DFT results

We ran GFN1-xTB (tight binding) on VN in P6₃/mmc, hexagonal (-3% biaxial strain parallel to (0001), zero out-of-plane strain) and found that its wavenumber of the lowest-lying optical phonon at the Brillouin zone centre (negative if imaginary) is 145.3 1/cm.
When AgTiCo₂ in Pmm2, orthorhombic is calculated with MACE-MPA-0 (machine-learned potential), the mean atomic volume is 14.1 Å³ per atom.
When NbVO₄ in P4̄m2, tetragonal (in the LuNbO₄ lattice) is calculated with PBEsol, the calculated Eg is 0.00 eV.
When ordered K₀.₅Cs₀.₅Cl₀.₅I₀.₅ in P4/mmm, tetragonal (at 1 gigapascals) is calculated with PBEsol, the cell parameter a is 5.014 Å, the c is 6.724 Å, the ρ is 3.284 g/cm3, the average nearest-neighbor distance ⟨dNN⟩ is 3.362 Å, the minimum first-shell coordination distance d_min of Cl is 3.362 Å and the maximum distance from Cl to its first-shell neighbors is 3.546 Å.
We ran PBEsol on an atomically thin sheet of GeSb₂SeTe₃ (in-plane strain: -1.5%, biaxial) and found that its electron band mass is 0.10 m0.
We ran RPBE on NbNaOH₃ in P1̄, triclinic and found that its DOS within ~0.4 eV of EF is 0.166 states/eV per atom.
When FeLaSi in P4/nmm, tetragonal is calculated with r²SCAN, the mean atomic volume is 20.1 Å³ per atom.
When InSc₃Y₂P₆ in Cm, monoclinic is calculated with PBE, the ρ is 4.112 g/cm3, the average nearest-neighbor distance ⟨dNN⟩ is 2.701 Å, the cell parameter a is 16.95 Å, the b-axis lattice constant is 3.879 Å, the c is 7.740 Å and the ∠(a, c) of the conventional cell is 103.2 degrees.
When Ga₂Al₂NAs₃ in Pm, monoclinic is calculated with PBEsol, the ρ is 4.635 g/cm3, the average nearest-neighbor distance ⟨dNN⟩ is 2.195 Å, the cell parameter a is 5.282 Å, the b-axis lattice constant is 3.811 Å, the c is 7.692 Å and the ∠(a, c) of the conventional cell is 90.25 degrees.
We ran LDA on ordered Cd₀.₈₇₅Zn₀.₁₂₅S in P3m1, trigonal (biaxial ε∥ = +0.8%, (112̄0) plane) and found that its mean atomic volume is 23.8 Å³ per atom.
When NiPtGeSi in Pmc2₁, orthorhombic (biaxial ε∥ = -1%, (001) plane) is calculated with PET-OMat-S (machine-learned potential), the mean atomic volume is 14.4 Å³ per atom.
We ran PET-OMAD-S (machine-learned potential) on AlYN₂ in P3m1, trigonal (biaxial ε∥ = -0.8%, (0001) plane) and found that its mean atomic volume is 13.9 Å³ per atom.
When ordered W₃Ga₀.₅Al₀.₅ in Pm3̄, cubic (under uniaxial strain of -1.2% in the [110] direction) is calculated with PET-MAD-S 1.6 (machine-learned potential), the mean atomic volume is 15.3 Å³ per atom.
We ran r²SCAN on ordered Sc₀.₅In₀.₅N in Pmn2₁, orthorhombic (under uniaxial strain of +0.8% in the [001] direction) and found that its εs is 11.8.
We ran HSE06@PBE on an atomically thin sheet of ordered GeS₀.₂₅Se₀.₂₅Te₀.₅ (in-plane strain: +3%, biaxial) and found that its calculated Eg is 1.06 eV.
When C49 HfSi₂ in Cmcm, orthorhombic is calculated with r²SCAN, the DOS within ~0.2 eV of EF is 0.219 states/eV per atom.
When Co₃O₄ in Fd3̄m, cubic is calculated with PBEsol, the maximum site-projected spin moment is 2.204 Bohr magnetons. Experiment gives Co3O4 (Fd-3m) an ordered moment of 3.02 μB (normal spinel, for Co).
When 1T-SnS₂ (shear strain of +3% between the [112̄0] and [11̄00] directions) is calculated with LDA, the strain-induced change in total energy is 3.122 meV per atom and the shear stress component is 1.557 GPa.
We ran SCAN on Ag₄NaSb₂ in R3̄m, rhombohedral and found that its DOS within ~0.2 eV of EF is 0.272 states/eV per atom.
When ordered SnZr₀.₅Ti₀.₅O₃ in Pmm2, orthorhombic is calculated with HSE06 (remark: doubtful: the step to a band edge, which was taken from another method's bands, may not hold here), the calculated Eg is 2.80 eV.
We ran r2SCAN+rVV10 on ordered SrZr₀.₅Ti₀.₅O₃ in I4/m, tetragonal (at 6 gigapascals) and found that its calculated direct band gap is 3.295 eV.
When hexagonal-diamond Ge in P63/mmc is calculated with LDA, the mean atomic volume is 22.3 Å³ per atom. Experiment gives Ge (Fd-3m) a volume of 22.63 Å³/atom (298 K, diffraction).
We ran PBEsol on Mg₃Sb₂ in P3̄m1, trigonal and found that its bulk modulus B0 is 45 GPa. In experiments on it, the bulk modulus is 36.4 GPa (resonant ultrasound spectroscopy).
We ran MACE-MPA-0 (machine-learned potential) on Al₂CoRh in P4/mmm, tetragonal and found that its formation energy from the elements is -0.84 eV/atom.